Computed values

CaW2B6 (Immm), neutral N interstitial, 27-atom cell, from the pure elements
functional: PET-MAD-S 1.6 (machine-learned potential)
energy of formation: 1.5 eV

ordered CdSnP0.5As1.5 (C2), Ga_{Cd}, 1/8 substitution
functional: r2SCAN
calculated electronic gap between occupied and empty levels: 0.000 eV

GdMnGe2O7 (Cmme), Se_{O} (next to 2 Ge), 1/28 substitution
functional: RS-DDH
calculated electronic gap between occupied and empty levels: 2.354 eV
net magnetic moment of the simulation cell (spin only): 44 Bohr magnetons
maximum atom-resolved spin moment: 6.929 Bohr magnetons

CuSn3O4 (I4mm)
functional: LDA
magnetic moment: 0.0 μB per atom

pyrite-type PbO2, Rh_{Pb}, 1/8 substitution
functional: r²SCAN+rVV10
remark: doubtful: the moment doesn't fit the electron count, so bands are partly filled on this k-mesh
net magnetic moment of the simulation cell (spin only): 1.286 Bohr magnetons
maximum atom-resolved spin moment: 0.687 Bohr magnetons

Lu2TaNbO8 (C2)
functional: HSE06
formation enthalpy: -3.4 eV per atom

wurtzite-stannite Cu2HgSiS4, Nb_{Si}, 1/4 substitution
functional: LDA
remark: doubtful: it includes the strain energy of another functional's geometry
substitutional energy: 0.4 eV

Ti2FeIr2PdAl2 (P-4m2), neutral Ti_{Ir} (14-fold site), 32-atom supercell
functional: r²SCAN+rVV10
remark: doubtful
density of states within about 0.4 eV of the Fermi energy: 0.423 states/eV per atom
spin polarization near the Fermi level: 9.65 %
net magnetic moment of the simulation cell (spin only): 3.768 Bohr magnetons
maximum atom-resolved spin moment: 1.974 Bohr magnetons

SrCa2Au3 (P4/mmm), (101)-oriented surface, slab thickness = 3.4 Å
functional: r2SCAN
average distance from each atom to its closest neighbor: 2.953 Å
slab thickness d between the centres of the outermost atoms: 2.862 Å
minimum interatomic distance: 2.911 Å

Be2Y2SiO7 (P-421m), (100) surface, 3.6 Å film
functional: HSE06
ionization potential: 7.1 eV

GeSb2Te4 (R3m), Na_{Ge}, 1/7 substitution
functional: HSE06
remark: doubtful
calculated width of the largest electronic gap close to EF: 0.429 eV
calculated electronic gap between occupied and empty levels: 0.000 eV

TaNb2VN4 (P-6m2), neutral v_{V}, 32-site supercell, all Δμ = 0 relative to the elemental phases
functional: r2SCAN
energy of formation: 4.1 eV

PdCu4 (P42/m)
functional: r2SCAN
density of states within about 0.4 eV of the Fermi energy: 0.298 states/eV per atom

layered hexagonal MgMoN2, Sn_{Mg}, 1/8 substitution
functional: r2SCAN
lattice parameter a: 2.927 Å
c lattice constant: 10.74 Å
⟨dNN⟩ (dopant site, 6-fold coordination): 2.258 Å
lattice volume change on a per-atom basis: 3.290 %

Zr2S (P63/mmc), neutral V_{Zr}, S-rich limit, 24-atom supercell
functional: r²SCAN+SOC
remark: doubtful: it includes the strain energy of another functional's geometry
energy of formation: 1.3 eV

Pd5Ag2Te (I4mm), I_{Te}, 1/4 substitution
functional: r²SCAN+D3(BJ)-ATM+SOC
remark: doubtful: it includes the strain energy of another functional's geometry
substitutional energy: 1.4 eV

AgSbS2 (Pnma), (100)-oriented surface, slab thickness = 12.3 Å
functional: PBEsol+D3(BJ)
CBM depth below vacuum: 5.0 eV

LaYPd2 (P4/mmm), Ni_{Pd}, 1/16 substitution
functional: HSE06
density of states within about 0.4 eV of the Fermi energy: 0.628 states/eV per atom

MgO2 (Pa-3)
functional: HSE06
calculated width of the largest electronic gap close to EF: 6.518 eV
calculated electronic gap between occupied and empty levels: 6.518 eV
experiment: MgO2 (Pa-3): optical gap 4.41 eV (nanostructure, UV-Vis absorption)

HfMn6Ge6 (P6/mmm)
functional: PBEsol+DMFT
largest long-lived d-shell local moment in the paramagnetic state: 1.814 Bohr magnetons
maximum equal-time d-shell moment: 2.557 Bohr magnetons

InAl4As3Sb2 (Imm2), (010) surface, 8.4 Å film
functional: r2SCAN
ionization potential: 5.1 eV

TaNb2Mo3 (Pmma), neutral Ta-on-Nb antisite (next to 4 Mo and 4 Nb), 24-atom cell, from the pure elements
functional: PET-MAD-S 1.6 (machine-learned potential)
energy of formation: -0.1 eV

Nb4W2Mo3 (P-3m1), Sc substituting for Nb (14-fold site), 1 in 16
functional: optB88-vdW
remark: doubtful: it includes the strain energy of another functional's geometry
substitutional energy: 0.8 eV

ordered Cd0.75Hg0.25Te (Pmm2), neutral Cd_{Hg}, 32-atom supercell
functional: HSE06
mean radial displacement of the defect's first coordination shell (positive outward): -0.002 Å
max. displacement of host atoms: 0.003 Å

Zr4CoAg (P4/mcc), (101)-oriented surface, slab thickness = 4.1 Å
functional: r2SCAN
average distance from each atom to its closest neighbor: 2.537 Å
slab thickness d between the centres of the outermost atoms: 2.751 Å
minimum interatomic distance: 2.351 Å

TiSnSSe3 (Cm)
functional: r²SCAN+D3(BJ)
lattice parameter a: 13.79 Å
b-axis lattice constant: 3.625 Å
c lattice constant: 12.94 Å
ρ_calc: 5.082 g/cm^3
average distance from each atom to its closest neighbor: 2.551 Å
β angle of the conventional unit cell: 118.3 deg

Y5Rh2O12 (C2/m)
functional: r2SCAN
magnetic moment: 0.2 μB per atom

La3Pd4Ge4 (C2/m), Bi_{Ge} (5-fold site), 1/12 substitution
functional: PBEsol
density of states within about 0.4 eV of the Fermi energy: 0.656 states/eV per atom

CaNiAl (Pbcm)
functional: SevenNet-l3i5 (machine-learned potential)
remark: without LO-TO splitting
maximum zone-center phonon frequency (no LO-TO splitting): 339 cm-1

ScOBr (Pmmn), 2D slab, thickness of 3 layers
functional: r²SCAN+D3(BJ)
ionization potential: 7.6 eV

CdZn7SeTe7 (Pm), neutral Te vacancy (site 3 of 7), 32-atom cell
functional: HSE06
calculated width of the largest electronic gap close to EF: 1.864 eV
calculated electronic gap between occupied and empty levels: 1.864 eV

Mg3Y3AgCuZn (P-6), neutral Mg-on-Y antisite, 27-atom cell, from the pure elements
functional: LDA
remark: doubtful: it includes the strain energy of another functional's geometry
energy of formation: 0.8 eV